Computed values

1. cubic NiCuTe (F-43m), at 15 GPa: SevenNet-l3i5 (machine-learned potential) cell volume per atom 15.0 Å3/atom
2. tetragonal ordered Hf0.25Zr0.75H2 (I4/mmm): PET-OMAD-S (machine-learned potential) C44 26.91 GPa, maximum zone-centre phonon frequency ω_max of the modelled cell 1335 cm-1, ZrH2–HfH2 mixing energy (I4/mmm endmembers as reference) -0.198 meV atom⁻¹, Poisson's ratio (Hill) 0.416, polycrystalline P-wave velocity 4.845 km s⁻¹, shear sound speed (polycrystalline) 1.839 km s⁻¹
3. chalcopyrite ZnGeAs2 (I-42d): r2SCAN-L calculated bandgap energy 0.35 eV; vs experimental value: band gap 1.15 eV
4. trigonal Y3PSe2 (P-3m1), fixed Y3PS2 cell: MS2 D(E) averaged from about 0.2 eV below to about 0.2 eV above E_F 0.356 states/eV per atom
5. wurtzite ZnS: Stillinger-Weber (force field) cell volume per atom 19.7 Å3/atom; vs experimental value: volume 19.81 Å³/atom (diffraction)
6. Hf2V3Pt (R-3m): r²SCAN minimum optical phonon frequency ω_min at the Γ point (imaginary modes negative) 113.8 cm-1
7. Cd2SnSiBi4 (I-42m): HSE cell volume per atom 35.8 Å3/atom
8. orthorhombic Nb2PtAl3 (Cmmm), +1% equibiaxial strain in (001): GGA-PBEsol (remark: without LO-TO splitting) maximum zone-center phonon frequency (no LO-TO splitting) 340 cm-1